HSE06, with r2SCAN's spin-orbit correction gives Mg2SnGeP4 [I-4] (light: 450, lifetime: 1, gap: HSE06, bands: semilocal) a computed band gap in the cell of 2.25 eV.
HSE06, with r2SCAN's spin-orbit correction predicts that crocoite (CrPbO<sub>4</sub>) (light: 405, lifetime: 1, gap: HSE06, bands: semilocal) has a computed band gap in the cell of 2.68 eV. As measured, it has a band gap of 2.3 eV.
HSE06, with r2SCAN's spin-orbit correction predicts that Ca2MgZnAs2Cl2 [P3m1] (light: 450, lifetime: 1, gap: HSE06, bands: semilocal) has a computed band gap in the cell of 2.11 eV.
HSE06, with r2SCAN's spin-orbit correction and a shift set by hand gives InZn<sub>2</sub>AgSe<sub>4</sub> [#82] (light: sun, lifetime: 1, gap: HSE06, bands: semilocal, shift: -0.25) (remark: with an input set by hand) a computed band gap in the cell of 1.11 eV.
HSE06, with r2SCAN's spin-orbit correction gives AlInAg<sub>2</sub>Te<sub>4</sub> [#82] (light: sun, lifetime: 1, gap: HSE06, bands: semilocal) a computed band gap in the cell of 1.34 eV.
HSE06, with r2SCAN's spin-orbit correction gives Au<sub>2</sub>RaS<sub>2</sub> [#141] (light: 405, lifetime: 1, gap: HSE06, bands: semilocal) a computed band gap in the cell of 2.66 eV.
HSE06, with r2SCAN's spin-orbit correction predicts that ZnTe [F-43m] has a computed band gap in the cell of 2.16 eV. Measurements on it find a band gap of 2.25 eV (sphalerite, at Γ).
HSE06, with r2SCAN's spin-orbit correction gives Bi<sub>2</sub>LaNa<sub>3</sub>Se<sub>6</sub> [#12] (light: 520, lifetime: 1, gap: HSE06, bands: semilocal) a computed band gap in the cell of 1.93 eV.
HSE06, with r2SCAN's spin-orbit correction predicts that SnAlGaMgAs<sub>4</sub> [#7] has a computed band gap in the cell of 1.32 eV.
HSE06, with r2SCAN's spin-orbit correction gives Cu4In3AlSe8 [P1] a computed band gap in the cell of 1.05 eV. Measurements on CuIn0.75Al0.25Se2 (alloy, I-42d) find a band gap of 1.2 eV (film, optical transmission).
HSE06, with r2SCAN's spin-orbit correction gives InHg<sub>2</sub>LiS<sub>4</sub> [#82] (light: 638, lifetime: 1, gap: HSE06, bands: semilocal) a computed band gap in the cell of 1.87 eV.
HSE06, with r2SCAN's spin-orbit correction gives Zn<sub>2</sub>CdTeSe<sub>2</sub> [#9] a computed band gap in the cell of 1.73 eV.